Simulation summary

pseudowollastonite-type strontium metasilicate, +3.6% biaxial strain in the (001) plane, other dimensions held by MACE-MPA-0 (machine-learned potential) → elastic strain energy 17.12 meV/atom, direction-averaged in-plane stress σip (positive for tension) 4.500 GPa
ordered Si₀.₁₂₅Ge₀.₈₇₅ (space group P-4m2) by DFT-r2SCAN → volume per atom 22.4 Å^3/atom
Mg2Cd3S4Se (space group R3m), +0.75% biaxial strain in the (10-10) plane by DFT-PBEsol → volume per atom 24.7 Å^3/atom
Au1 F6 Mg1 Na1 (space group P312) by SevenNet-l3i5 (machine-learned potential) → formation energy from the elements -2.25 eV/atom
selenium (space group C2/m), at 4 GPa by rVV10 → density of states within about 0.2 eV of the Fermi energy 0.397 states/eV per atom
Ga6P3Sb2As (space group Cm) by r2SCAN+rVV10 → directionally averaged hole effective mass (harmonic mean) 0.185 m_e, energy relative to the composition-weighted average of Ga₂PAs and Ga₂PSb in their Cm forms 3.352 meV/atom
Ge1 Mg2 P4 Pb1 (space group I-4) by MACE-MPA-0 (machine-learned potential) → G_VRH 18.74 GPa, Young's modulus (Voigt–Reuss–Hill average) 51.22 GPa, C11 81.65 GPa, C12 56.01 GPa, C13 55.79 GPa, C33 79.55 GPa
Al1 B4 Fe4 Ga1 (space group C2/m) by WC → magnetization M 0.52 Bohr magnetons per atom
O3 Sr1 Zn2 (space group Immm) by DFT-HSE06 (remark: doubtful: it includes the strain energy of another functional's geometry) → formation energy from the elements -1.93 eV/atom
TlSiS3 (space group P-31m) by r2SCAN+D3(BJ) → directionally averaged hole effective mass (harmonic mean) 1.248 m_e
1T-hafnium diselenide, +2.4% shear strain between [1-100] and [11-20] by r2SCANh → calculated band gap 1.19 eV [observed: unstrained HfSe2 (P-3m1): band gap = 1.1 eV]
Mg2 Y1 (space group I4/mmm) by DFT-PBEsol → density of states within about 0.2 eV of the Fermi energy 0.956 states/eV per atom, average band velocity magnitude at EF 4.217 10⁵ m/s, G_VRH 21.36 GPa, Young's modulus (Voigt–Reuss–Hill average) 54.52 GPa, C11 58.99 GPa, C12 24.72 GPa